Computed values

Formula, Symmetry, Case, experimental value, Theory, Result
Sb2S5, P21, -, -, DD-RSH-CAM with spin-orbit coupling, computed lowest direct band-to-band transition energy minus band gap in DD-RSH-CAM 0.36 eV
V2BaO6, C2/m, -, -, r2SCAN+rVV10, density ρ 3.90 g/cm^3; decomposition energy (negative if stable) 42 meV/atom; E_coh per atom 6.05 eV atom⁻¹
Be4CoSi, F-43m, spin-orbit: if heavy, -, anisotropic Eliashberg theory in r2SCAN, r2SCAN superconducting critical temperature from the anisotropic Eliashberg equations with any spin–orbit coupling (SOC) correction applied 0.2 K
FeCoP2, Pmn21, -, -, r²SCAN, total magnetic moment per atom 0.00 μB/atom
CaGeN2(011), P212121, -, -, r2SCAN+U, surface energy σ 1.61 J m⁻²
2H-MoS2, P63/mmc, temperature: 300, "thermal conductivity 4.75 W/(m K) (along c, 295 K, time-domain thermoreflectance)", HSE06+D3, BTE-predicted c-direction phonon thermal conductivity κ_ph at 300 K in HSE06 7.86 W/mK
Ni2La4O9, P2/c, -, -, r2SCAN+U, formation energy per atom -2.82 eV atom⁻¹
CaVO5As, P21, -, -, Boltzmann equation in the hybrid HSE06, "coherence fraction κ_C/κ_L at 300 K (HSE06, BTE) 32.73 %; mean phonon Γ/ω (HSE06, 300 K) 3.7 %"
BeHfB, P-6m2, spin-orbit: if heavy, -, "the Boltzmann equation for a metal (r2SCAN, scaled by Ziman's formula, with PBEsol's spin-orbit correction)", "Ziman resistivity ρ_e-ph at T = 77 K (r²SCAN plus SOC correction, if any) 1.09 μΩ cm"
HfB4, P4/mbm, -, -, PBEsol, shear elastic modulus 90 GPa; tensile modulus 237 GPa
Co4CsAs4(010), Cmmm, no spin, -, r²SCAN, surface energy σ 0.22 J m⁻²
Sr3N, R-3c, spin-orbit: if heavy, -, "phonons alone in r2SCAN, at 300 K", "intrinsic (phonon-limited) resistivity ρ_e-ph at T = 300 K (r²SCAN plus SOC correction, if any) 20.05 μΩ cm; r2SCAN electron mean free path at 300 K, including any spin-orbit correction 14.5 nm"